Calculated properties

compound & symmetry & system & experiment & method & remark & result \\
\hline
GePbSSe & Pmc21 & (010) plane strained biaxially by -1.5%, remaining dimensions unchanged & - & DFT-LDA & doubtful & mean electron effective mass 0.20 m_e \\
Ge3Si & R3m & +2.4% biaxial strain in the (11-20) plane, other dimensions held & - & Tersoff (force field) & - & lowest optical phonon at the zone centre (negative if imaginary) 119.0 cm⁻¹ \\
Hf2NbN3 & I4/mmm & - & - & DFT (PBEsol) & - & calculated band gap 0.00 eV \\
Bi2Ge2Te5 & Cm & -2.4% (001) biaxial strain & unstrained Bi2Ge2Te5 (trigonal, P-3m1): density 7.28 g/cm³ (87 K, from X-ray cell) & DFT (PBEsol) & - & lattice constant a 13.22 Å; lattice constant b 5.951 Å; lattice constant c 9.437 Å; density 7.333 g/cm³; mean distance to the nearest neighbour 2.854 Å; shortest distance from Ge to its first shell of neighbours 2.739 Å \\
AlGa4P5 & Cm & - & - & SevenNet-0 (machine-learned potential) & - & formation energy -0.47 eV/atom \\
Ru5Cu2Al3 & P2/m & at 15 GPa & - & DFT (PBEsol) & - & density of states within about 0.2 eV of the Fermi level 0.953 states/eV per atom \\
CsNiCl3 & P63/mmc & +1.2% uniaxial strain along [0001] & - & r2SCAN meta-GGA & - & net magnetic moment 0.40 μB/atom \\
Rh3Si2 & P-3m1 & +3% biaxial strain in the (10-10) plane, other dimensions held & - & DFT (PBEsol) & - & density of states within about 0.2 eV of the Fermi level 0.271 states/eV per atom; energy relative to the unstrained cell 33.74 meV/atom; mean in-plane stress, positive in tension 12.32 GPa \\
NdTe & Fm-3m & - & volume 31.26 Å³/atom (diffraction) & r2SCAN meta-GGA & - & volume 33.3 Å³/atom \\
CN3Ti4 & Pmmm & - & - & DFT-LDA & - & volume 9.2 Å³/atom \\
Al5As3GaSb3 & P3m1 & - & - & PET-OMat-S (machine-learned potential) & - & bulk modulus 55 GPa \\
BiCa4OSb & I4mm & - & - & DFT (PBE) & - & lowest optical phonon at the zone centre (negative if imaginary) 65.58 cm⁻¹ \\
CdMg2O4Zn & P4/mmm & -1% (100) biaxial strain & - & DFT (PBE) & - & energy relative to the unstrained cell 1.767 meV/atom; mean in-plane stress, positive in tension -2.446 GPa \\
Cl8Li6Mn & Fm-3m & - & - & MACE-MPA-0 (machine-learned potential) & - & shear modulus (Hill average) 19.13 GPa; Young's modulus (Hill average) 48.37 GPa; elastic constant C11 53.76 GPa; elastic constant C12 24.47 GPa; elastic constant C44 22.87 GPa; Poisson's ratio (Hill average) 0.265 \\
Mn3AsC & Pm-3m & - & - & DFT (PBE) & not the ground state & calculated band gap 0.00 eV \\
antiperovskite Ca3OSn & Pm-3m & +6.75% [001]/[110] shear strain & - & DFT (PBEsol) & without LO-TO splitting & highest zone-center phonon frequency 303 cm-1 \\
F3LiMn & R-3 & - & - & DFT (PBEsol) & - & largest spin moment on one atom 4.081 μB \\
Hf4SnGeSi2O16 & P-4m2 & -1.6% uniaxial strain along [001] & - & DFT (PBEsol) & - & energy relative to the unstrained cell 3.322 meV/atom; uniaxial stress, positive in tension -5.731 GPa \\
kesterite copper zinc tin selenide & I-4 & +2% (001) biaxial strain & unstrained Cu2ZnSnSe4 (I-42m): volume 22.93 Å³/atom (diffraction) & PET-OMat-S+D3(BJ) (machine-learned potential) & - & volume 23.1 Å³/atom \\
MoO6W & P21 & - & - & PET-MAD-S 1.6 (machine-learned potential) & doubtful: this method may have relaxed the cell to another structure than the given one & bulk modulus 69 GPa \\
VWN & Cm & - & - & PET-MAD-S 1.6 (machine-learned potential) & - & shear modulus (Hill average) 98.92 GPa; Young's modulus (Hill average) 266.2 GPa; Poisson's ratio (Hill average) 0.346; longitudinal speed of sound in a polycrystal 5.845 km/s; transverse speed of sound in a polycrystal 2.839 km/s; elastic Debye temperature 424.2 K \\
antiperovskite BPbSc3 & - & - & - & PET-OMat-S (machine-learned potential) & - & shear modulus (Hill average) 68.43 GPa; Young's modulus (Hill average) 160.9 GPa; elastic constant C11 191.3 GPa; elastic constant C12 28.23 GPa; elastic constant C44 60.86 GPa; Poisson's ratio (Hill average) 0.175 \\
CdMgS2 & R-3m & under uniaxial strain of -0.8% in the [11-20] direction & - & DFT (PBE) & - & static dielectric constant 24.6 \\
As4In5P & I-4 & - & - & r2SCAN+D3(BJ)-ATM & - & hole mass (harmonic mean over directions) 0.062 m_e \\
CaCl2-type CaBr2 & Pnnm & - & - & r2SCAN meta-GGA & without LO-TO splitting & highest zone-center phonon frequency 211 cm-1 \\
Ge3NiPt2Ti3 & I-4m2 & +2.4% (001) biaxial strain & - & GW (G0W0 from PBEsol) & - & calculated smallest direct gap 0.918 eV \\
Se2Te2TiZr & - & two-dimensional (2D) nanosheet, biaxial strain ε∥ = +1.5% & - & r2SCAN meta-GGA & - & mean in-plane stress, positive in tension 1.026 N/m \\
wurtzite tin monocarbide & P63mc & - & - & DFT (PBE) & without LO-TO splitting & highest zone-center phonon frequency 614 cm-1 \\
GaScSe4Tl2 & P2/m & - & - & DFT (PBE) & doubtful: it includes the strain energy of another functional's geometry & formation energy -0.80 eV/atom \\
SnSb & P-6m2 & on the lattice of PbSb & - & LAK & - & density of states within about 0.2 eV of the Fermi level 0.631 states/eV per atom \\
Br4PbSn & - & two-dimensional (2D) nanosheet & - & HSE06@PBE & - & electron affinity 4.09 eV \\
HfO6SiSn & P2 & [010] axis strained by +3%, remaining dimensions unchanged & - & DFT-LDA & - & energy relative to the unstrained cell 5.190 meV/atom; uniaxial stress, positive in tension 3.168 GPa \\